According to PBEsol, orthorhombic intermetallic Hf$_{5}$VPd$_{4}$ [Cmmm, no. 65] has a Hill-averaged Poisson ratio of 0.322, an aggregate compressional wave velocity V$_{P}$ of 4.104 km/s, a shear sound speed (polycrystalline) of 2.104 km/s and a Debye temperature from elastic constants of 268.9 K.
At the MS1 level, CsPSSe2 [Immm] (+1.6% uniaxial strain along [100]) shows a strain-induced change in total energy of 0.398 meV per atom and an axial stress under uniaxial loading (tensile positive) of 0.261 GPa.
According to HSE12, trigonal intermetallic MgScHf [P3m1, no. 156] has a mean atomic volume of 24 Å³/atom.
At the HSE06+D3(BJ) level, monoclinic ordered AgBr$_{1.5}$Cl$_{0.5}$ [Pm, no. 6] shows a computed energy gap of 0.0 eV.
According to vdW-DF2, rhombohedral CuYSTe [R$\bar{3}$m, no. 166] has a computed E$_{g}$^dir of 1.602 eV.
At the r²SCAN level, monoclinic hafnium zirconium titanium nitride (Hf$_{2}$ZrTi$_{3}$N$_{6}$) [C2/m, no. 12] (at 9 GPa) shows a density of states N(E) averaged over approximately E$_{F}$ ± 0.4 eV of 0.369 states/eV per atom.
At the OFR2 level, tetragonal intermetallic HfIn$_{2}$Sn [I$\bar{4}$m2, no. 119] shows a density of states N(E) averaged over approximately E$_{F}$ ± 0.2 eV of 0.359 states/eV per atom and a ⟨v$_{F}$⟩ of 5.768 10⁵ m/s.
When In2Pt (Fm-3m) is measured, the volume is 21.48 Å³/atom (diffraction). At the SCAN+rVV10 level, fluorite-type In$_{2}$Pt shows a mean atomic volume of 21 Å³/atom.
At the HSE06 level, rhombohedral magnesium beryllium zinc telluride (MgBeZn$_{2}$Te$_{4}$) [R3m, no. 160] shows a mean atomic volume of 28 Å³/atom.
At the HSE06 level, tetragonal ordered In$_{0.2}$Ga$_{0.8}$Bi [I$\bar{4}$m2, no. 119] shows a density of states N(E) averaged over approximately E$_{F}$ ± 0.2 eV of 0.035 states/eV per atom.
According to r²SCAN, Ru3RhSn8 [P422] has a formation energy per atom of -0.2 eV atom⁻¹.
According to HSE06, tetragonal intermetallic Ca$_{2}$AgIn [P4/mmm, no. 123] has a density of states N(E) averaged over approximately E$_{F}$ ± 0.2 eV of 0.582 states/eV per atom.
At the DSH level, orthorhombic niobium vanadium oxide (NbVO$_{5}$) [Pmn2$_{1}$, no. 31] shows a computed energy gap of 4.3 eV.
According to r²SCAN+D3(BJ), orthorhombic NaYSTe [Cmmm, no. 65] has a mean electronic dielectric constant ε$_{∞}$ of 6.467 and a long-wavelength refractive index n$_{∞}$ averaged over polarisation directions of 2.543.
At the r²SCAN level, HfZrSi [P63/mmc] shows a formation energy per atom of -0.6 eV atom⁻¹.
At the PBEsol level, tetragonal terbium niobium silicide (TbNbSi) [P4/nmm, no. 129] shows a softest optical mode frequency at q = 0 (negative if unstable) of 94.78 cm⁻¹.
According to PBEsol, trigonal indium gallium aluminum nitride (In$_{3}$GaAl$_{2}$N$_{6}$) [P3m1, no. 156] (under biaxial strain of -2.4% in the (0001) plane) has a softest optical mode frequency at q = 0 (negative if unstable) of 49.85 cm⁻¹.
According to MACE-MPA-0 (machine-learned potential), Al$_{2}$MgO$_{4}$ spinel (+2.4% axial strain along [111] at fixed cross-section) has a strain-induced change in total energy of 6.282 meV per atom and an axial stress under uniaxial loading (tensile positive) of 8.501 GPa.
At the PET-MAD-S 1.6 (machine-learned potential) level, trigonal sodium tin fluoride (Na$_{2}$SnF$_{6}$) [P$\bar{3}$1m, no. 162] (remark: without LO-TO splitting) shows an ω$_{max}$(Γ) of 570 cm⁻¹.
At the HSE06 level, In5P4Sb [Cm] shows a softest optical mode frequency at q = 0 (negative if unstable) of 46.69 cm⁻¹.
At the AM05 level, orthorhombic intermetallic TiAlMoNi [Cmm2, no. 35] shows a density of states N(E) averaged over approximately E$_{F}$ ± 0.4 eV of 0.864 states/eV per atom.
At the HSE06 level, In2Ga2AsSbP2 [Pm] (at 0.5 GPa) shows a mean atomic volume of 25 Å³/atom.
According to r²SCAN+SOC, tetragonal intermetallic NbIr$_{2}$ [I4/mmm, no. 139] has a computed energy gap of 0.0 eV.
According to MACE-MPA-0 (machine-learned potential), triclinic Ge$_{4}$S$_{7}$O [P1, no. 1] has a formation energy per atom of -0.4 eV atom⁻¹.
According to PBEsol, trigonal ordered Mg$_{0.25}$Zn$_{0.75}$S$_{0.75}$Te$_{0.25}$ [P3m1, no. 156] has a m$_{e}$* of 0.16 m₀.
At the PBEsol level, trigonal intermetallic Cu$_{2}$In$_{2}$Sn [P$\bar{3}$m1, no. 164] shows a density of states N(E) averaged over approximately E$_{F}$ ± 0.2 eV of 0.321 states/eV per atom, a free-carrier plasma energy averaged over all directions of 7.394 eV, an unscreened plasma energy in the basal plane of 7.237 eV, a free-carrier plasma energy in the c direction of 7.698 eV, a direction-averaged ρλ of 10.31 10⁻¹⁶ Ω m² and a product of resistivity and electron mean free path in the ab plane of 10.69 10⁻¹⁶ Ω m².
According to r²SCAN, tetragonal magnesium yttrium tin nitride (MgY$_{2}$SnN$_{4}$) [I$\bar{4}$2m, no. 121] has a ρ of 4.836 g/cm3, an average distance from each atom to its closest neighbor of 2.146 Å, a cell parameter a of 5.120 Å, a c lattice constant of 9.873 Å and a mean bond length between the Y site and its 4 nearest neighbours of 2.245 Å.
According to MACE-MPA-0 (machine-learned potential), trigonal intermetallic TiNb$_{2}$Au$_{9}$ [P$\bar{3}$m1, no. 164] has a formation energy per atom of 0.1 eV atom⁻¹.
At the PBEsol level, HgZn2CdSSe3 [Cm] shows a m$_{e}$* of 0.05 m₀.
According to PBEsol, rhombohedral RbIBr$_{2}$ [R$\bar{3}$m, no. 166] has a directionally averaged hole effective mass (harmonic mean) of 1.875 m₀, an elastic modulus C$_{11}$ of 8.00 GPa, an elastic modulus C$_{12}$ of 6.64 GPa, an elastic modulus C$_{13}$ of 7.10 GPa and an elastic modulus C$_{33}$ of 14.95 GPa.
According to r²SCAN, trigonal CdGe$_{3}$C$_{2}$ [P3m1, no. 156] (at 5 GPa) has a softest optical mode frequency at q = 0 (negative if unstable) of 63.49 cm⁻¹.
At the PET-OMat-S (machine-learned potential) level, tetragonal ordered W$_{0.5}$Mo$_{2.5}$Pt [P$\bar{4}$m2, no. 115] shows a Hill shear modulus of 76.57 GPa, a Young's modulus (Voigt–Reuss–Hill average) of 208.6 GPa, an elastic modulus C$_{11}$ of 412.4 GPa, an elastic modulus C$_{12}$ of 176.3 GPa, an elastic modulus C$_{13}$ of 169.1 GPa and an elastic modulus C$_{33}$ of 417.5 GPa.